First-principles data

In experiments on Ti3O5(OH)2 (layered trititanate, C2/m), the band gap is 3.65 eV (nanostructure, UV-vis diffuse reflectance). We ran CAM-B3LYP on Ti3O5(OH)2 [C2/m] (on the r2SCAN+rVV10 structure) and found that its theoretical band gap is 8.0 eV.